First-principles data

## Rb2SbCl2F3 in Cmc21
HSE06 results
calculated band gap: 5.45 eV

## TaO(PO4) in Cc
r2SCAN results
calculated band gap: 4.21 eV

## CsBiOBr2 in P4/mmm
HSE06 results
calculated band gap: 0.00 eV

## Yb2ThS4 in I-42d
r2SCAN results
calculated band gap: 0.40 eV

## Li-Pt-Cu compound LiPt2Cu in #25
r2SCAN results
calculated band gap: 0.00 eV

## KP2N3F2 in #162
r2SCAN results
calculated band gap: 5.14 eV

## potassium lead fluoride (KPbF3) in #161
HSE06 results
calculated band gap: 5.35 eV

## PbHfO3 in Ima2
r2SCAN results
calculated band gap: 3.26 eV
expt.: PbHfO3 (perovskite, Pbam): band gap 3.4 eV (optical measurement)